Simulation summary

Al5CoTiW in #123 by SevenNet-l3i5 (machine-learned potential) => C11 170.8 GPa, C12 177.4 GPa, C13 98.04 GPa, C33 199.3 GPa, C44 56.26 GPa
AsBiCoPd in #25 by r2SCAN meta-GGA => density of states within about 0.2 eV of the Fermi energy 0.687 states/eV per atom
AgGaSTe in #69, at 1 GPa by SevenNet-l3i5 (machine-learned potential) => volume per atom 22.3 A^3/atom
AlCu2GaS4 in #82 by DFT (PBE) => mass density 3.850 g/cm3, average nearest-neighbor distance 2.297 Å, unit-cell edge length a 5.356 Å, c 10.59 Å, average Cu-site bond length (4 nearest neighbors) 2.319 Å
InAl3O6 in R32 by DFT (PBEsol) => unit-cell edge length a 4.959 Å, c 26.79 Å, mass density 5.094 g/cm3, average nearest-neighbor distance 1.894 Å, minimum distance from In to its nearest neighbors 2.079 Å, maximum first-shell In–neighbour separation r_max 2.238 Å
CdS3SeZn3 in #156, +3% biaxial strain in the (0001) plane by Stillinger-Weber (force field) (remark: without LO-TO splitting) => ω_max(Γ) 443 cm⁻¹
HfPtSe2Te2 in #10, at 1 GPa by r2SCAN+D3(BJ) => maximum first-shell Se–neighbour separation r_max 2.668 Å, relative volume change -3.508 %
Ge4SSeTe2 in #6, -1% biaxial strain in the (001) plane by DFT-LDA => total energy per atom referenced to zero strain 1.531 meV atom⁻¹, mean in-plane stress σ∥ (positive = tensile) -1.016 GPa
cubic Cl3CsHg by SCAN => incompressibility 35 GPa
Hg4SSeTe2 in #160 by PET-OMAD-S (machine-learned potential) => volume per atom 30.7 A^3/atom
Al2LuO6Sc in #121 by r2SCAN meta-GGA => ΔHf -3.46 eV/atom
RbF (rubidium fluoride) in #216 by r2SCAN meta-GGA => ΔHf -2.77 eV/atom [measured: RbF (cubic, Fm-3m): formation enthalpy -554 kJ/mol (298 K)]
EuMg2Sb2 in #164, at 6 GPa by DFT (PBE) (remark: doubtful) => density of states within about 0.2 eV of the Fermi energy 0.370 states/eV per atom, DOS spin polarization near EF 89.24 %
MnO2Zn in #156, spins alternating (0001) planes by DFT (PBE) => net magnetization 0.00 μB/atom
chalcopyrite copper gallium diselenide, +1.6% biaxial strain in the (001) plane by DFT (PBEsol) => lowest optical phonon frequency at Γ (imaginary shown as negative) 61.73 cm⁻¹
AsCa3P in #25 by PBE+D3(BJ) => calculated min. direct gap 1.449 eV
CHf2Si in #59 by DFT (PBE) => volume per atom 15.8 A^3/atom
Na3LiS4 in P-3m1, +2.4% biaxial strain in the (0001) plane, other dimensions held by HSE06@PBE => calculated energy band gap 2.44 eV
cubic perovskite barium titanate, at 4 GPa by DFT (PBE) => volume per atom 12.8 A^3/atom [measured: BaTiO3 (Pm-3m) at ambient pressure: volume 13.61 Å³/atom (diffraction)]
wurtzite cadmium telluride, +1% biaxial strain in the (0001) plane by Stillinger-Weber (force field) => lowest optical phonon frequency at Γ (imaginary shown as negative) 47.55 cm⁻¹
WMoN2 in P-3m1 by PET-OMAD-S (machine-learned potential) (remark: without LO-TO splitting) => ω_max(Γ) 636 cm⁻¹
HfLi8O6 in #148, -0.8% biaxial strain in the (0001) plane by DFT (PBEsol) => total energy per atom referenced to zero strain 0.845 meV atom⁻¹, mean in-plane stress σ∥ (positive = tensile) -1.771 GPa
C4CoSc3 in #71, -2% biaxial strain in the (001) plane by DFT-LDA => density of states within about 0.2 eV of the Fermi energy 0.393 states/eV per atom
alpha-B2O3 in P3121 by DFT (PBEsol) => lowest optical phonon frequency at Γ (imaginary shown as negative) 112.1 cm⁻¹, average electronic part of the relative permittivity 2.894, orientationally averaged refractive index in the long-wavelength limit 1.701, optical anisotropy Δn (ne − no) -0.018 [measured: refractive index 1.648 (hexagonal, at 589 nm, only one index listed), size of the birefringence 0.033 (hexagonal)]
HfO6Sn2Ti in #38, +2.4% uniaxial strain along [001] by BLYP => calculated min. direct gap 2.156 eV
FeRu in #166 by WC (remark: not the ground state; doubtful: it includes the strain energy of another functional's geometry) => ΔE relative to Cmmm -130.9 meV atom⁻¹
O4TaTi in #115 by DFT (PBEsol) => net magnetization 0.15 μB/atom
Ge2Se3Te3Zn2 in #8, on the lattice of Zn2Si2Se3Te3 by PBE+D3(BJ) (remark: doubtful) => density of states within about 0.2 eV of the Fermi energy 0.434 states/eV per atom
Mg3ZnO4 in R-3m, +1% uniaxial strain along [11-20] by DFT (PBE) (remark: without LO-TO splitting) => ω_max(Γ) 626 cm⁻¹
cubic aluminum phosphide by WC => volume per atom 20.5 A^3/atom
TiCo2Pd in P4mm, on the lattice of MnCo2Pd by DFT (PBE) => average nearest-neighbor distance 2.501 Å, average Ti-site bond length (13 nearest neighbors) 2.718 Å
Ge3Si3N8 in P-6, +2.4% biaxial strain in the (0001) plane by PET-OMat-S (machine-learned potential) => volume per atom 12.1 A^3/atom